First-principles data

r2SCAN gives Cu2AuZn (P4/nmm) a formation energy of -0.08 eV per atom. r2SCAN gives cubic CaAuPb (F-43m, No. 216) a width of the middle 80% of the filled Au d states of 0.93 eV. r2SCAN gives Sr2Cu3As4 (P-4m2) a density of 6.09 g/cm³, an energy above competing phases of 13 meV/atom, a cohesive energy of 3.62 eV/atom and a states at Fermi level of 0.18 per eV per atom. r2SCAN predicts that orthorhombic Li<sub>4</sub>Eu<sub>3</sub>Sb<sub>4</sub> (Immm, No. 71) has a formation energy of -1.04 eV per atom. r2SCAN predicts that tetragonal LiBeN (I-4, No. 82) has a density of 2.35 g/cm³, an energy above competing phases of 132 meV/atom and a cohesive energy of 4.25 eV/atom. HSE06 gives KSbF6 (Ia-3) a computed band gap of 7.79 eV. r2SCAN gives hexagonal Ta<sub>2</sub>Nb<sub>3</sub>As<sub>2</sub>P<sub>3</sub> (P6<sub>3</sub>/mmc, No. 194) a density of 8.88 g/cm³, an energy above competing phases of 33 meV/atom, a cohesive energy of 6.03 eV/atom and a states at Fermi level of 0.27 per eV per atom. r2SCAN gives hexagonal YRe<sub>3</sub>B<sub>2</sub> (P6/mmm, No. 191) a volume of 13.8 Å³ per atom. PBE predicts that orthorhombic Ba<sub>2</sub>PtTe<sub>2</sub> (Ibam, No. 72) has a density of 6.68 g/cm³ and a cohesive energy of 4.05 eV/atom. DD-r²SCANH with spin-orbit coupling gives Sr4OBr6 (P63mc) an excess of the least direct gap over the band gap by DD-r2SCANH of 0.00 eV. r²SCAN+D4 gives monoclinic GaTe a volume of 30.7 Å³ per atom. In the lab, it shows a volume of 29.94 Å³/atom (diffraction). r2SCAN predicts that orthorhombic Si<sub>3</sub>O<sub>5</sub>F<sub>2</sub> (Ama2, No. 40) has a static dielectric constant of 2.5. r2SCAN predicts that monoclinic Cs<sub>2</sub>NaVO<sub>4</sub> (P2<sub>1</sub>/m, No. 11) has a bulk modulus of 36 GPa. r²SCAN+D4 gives orthorhombic Bi<sub>2</sub>O<sub>2</sub>Se (Pnma, No. 62) a net magnetic moment of 0.00 μB per atom. r2SCAN gives BaCdOS (Pnma) a density of 5.06 g/cm³, an energy above competing phases of 26 meV/atom and a cohesive energy of 4.09 eV/atom. r2SCAN gives KSi2N3 (Pbcn) a density of 3.40 g/cm³, an energy above competing phases of 20 meV/atom and a cohesive energy of 5.21 eV/atom. r²SCAN+U+rVV10 predicts that tetragonal Rb<sub>2</sub>NiMnBr<sub>6</sub> (P4/mbm, No. 127) has a net magnetic moment of 0.00 μB per atom. r²SCAN+D4 gives SbIBr2Cl6 (C2, No. 5) a volume of 35.6 Å³ per atom. r2SCAN gives HgF (I4/mmm) a density of 9.87 g/cm³ and a cohesive energy of 2.03 eV/atom. In experiments on it, the density is 8.73 g/cm³ (288 K). HSE06 predicts that ScK$_2$RbF$_6$ (#14) has a computed band gap of 8.71 eV. PBE predicts that tetragonal BeSiN<sub>2</sub> (P-4m2, No. 115) has a volume of 8.4 Å³ per atom. In the lab, BeSiN2 (Pna21) shows a volume of 8.36 Å³/atom (diffraction). r²SCAN+U predicts that rhombohedral CaNiO<sub>2</sub> (R-3m, No. 166) has a computed least direct gap of 4.02 eV. r²SCAN+rVV10 gives monoclinic NaLuSi<sub>2</sub>O<sub>4</sub>(OH)<sub>4</sub> (P2<sub>1</sub>, No. 4) a density of 4.39 g/cm³ and a cohesive energy of 5.34 eV/atom. HSE06 predicts that orthorhombic AlPS<sub>4</sub> (P222, No. 16) has a computed least direct gap of 3.86 eV.